orthorhombic Ta3Au in Cmmm by LDA => V/N 17.0 Å³/atom [experiment: Ta3Au (Pm-3n): volume = 17.78 Å³/atom (diffraction)]
orthorhombic Mo4SiCN2 in Pmm2 by PBEsol => bulk modulus B0 312 GPa
monoclinic ordered CrTe1.5Se0.5 in P21 by PBEsol+DMFT => calculated VBM–CBM gap 0.00 eV
triclinic AsF4 in P1, under an applied pressure of 6 GPa by GW (G₀W₀@r2SCAN) => calculated VBM–CBM gap 7.96 eV
triclinic CuAgSe4O10 in P-1 by HISS (remark: doubtful: it includes the strain energy of another functional's geometry) => mixing enthalpy with respect to C2/c AgSe2O5 and C2/c CuSe2O5 -28.76 meV/atom
tetragonal HgGaAlTe4 in I-4 by r2SCAN => unit-cell edge length a 6.214 Å, lattice constant c 11.93 Å, density ρ 5.825 g/cm^3, avg. NN distance rNN 2.668 Å, mean Te–neighbor distance (3 nearest neighbors) 2.709 Å
trigonal Si6GeC5 in P31m, applied [1-100]–[0001] shear of +3% by PBEsol => softest optical mode frequency at q = 0 (negative if unstable) 175.8 cm^-1
tetragonal Zr4W in I4/m, in the Ti4W lattice by HSE06 => calculated VBM–CBM gap 0.00 eV
KNa2TlBrCl3 in Pm, +3% biaxial strain in the (001) plane by CAM-B3LYP => calculated smallest direct gap 7.454 eV, strain energy Es 4.683 meV/atom, average in-plane stress (σxx + σyy)/2 (tensile > 0) 0.843 GPa
TiIrBi in F-43m, at 2 GPa by HISS (remark: without LO-TO splitting) => highest-frequency Γ mode without LO–TO splitting 222 cm^-1
tetragonal Ti4Fe in I4/m, under an applied pressure of 3 GPa by PET-OMat-S (machine-learned potential) => softest optical mode frequency at q = 0 (negative if unstable) 69.33 cm^-1
monoclinic Ga2B2AsP3 in Pm, in the Al2B2AsP3 lattice by r2SCAN => avg. NN distance rNN 2.088 Å, average nearest-neighbor distance at the 4-coordinate Ga site 2.331 Å
rhombohedral WSSe in R3m, biaxial ε∥ = +1%, (0001) plane by r2SCAN+D3(BJ) => unit-cell edge length a 3.267 Å, lattice constant c 18.92 Å, density ρ 8.398 g/cm^3, avg. NN distance rNN 2.456 Å, minimum first-shell distance around W 2.419 Å, distance from W to its farthest first-shell neighbor 2.532 Å
Ti4N in Cmmm by HISS => calculated VBM–CBM gap 0.00 eV
beta-BeO by MS0 => V/N 7.1 Å³/atom [experiment: volume = 6.97 Å³/atom (diffraction)]
orthorhombic ZrNi5 in Cmmm, uniaxially strained by +1.6% along [010] by HISS => calculated VBM–CBM gap 0.00 eV [experiment: unstrained ZrNi5 (AuBe5 type, F-43m): band gap = 0 eV (a metal, no gap)]
tetragonal Sn4PbSe5 in I4/m, under an applied pressure of 4 GPa by r2SCAN => softest optical mode frequency at q = 0 (negative if unstable) 24.93 cm^-1
rhombohedral MnPtBr6 in R-3 by PBEsol+SOC (remark: not the ground state) => net magnetic moment μ 0.62 μ_B/atom
cubic CdPd2Cu in Fm-3m by r2SCAN+rVV10 => enthalpy of formation -0.29 eV/atom
monoclinic Sc4Se3STe2 in C2, biaxial ε∥ = +1%, (010) plane by PBEsol => calculated VBM–CBM gap 0.47 eV
rhombohedral SrVF6 in R-3m, (11-20) plane strained biaxially by +2%, remaining dimensions unchanged by r2SCAN => maximum site-projected spin moment 0.835 μB, strain energy Es 3.001 meV/atom, average in-plane stress (σxx + σyy)/2 (tensile > 0) 2.264 GPa
RbYTe2 in R3m by r2SCAN => V/N 37.8 Å³/atom
trigonal CaInP in P3m1 by r2SCAN => calculated smallest direct gap 1.451 eV
monoclinic Ba2LaZrO6 in C2/m, under an applied pressure of 4 GPa by PBEsol (remark: without LO-TO splitting) => highest-frequency Γ mode without LO–TO splitting 698 cm^-1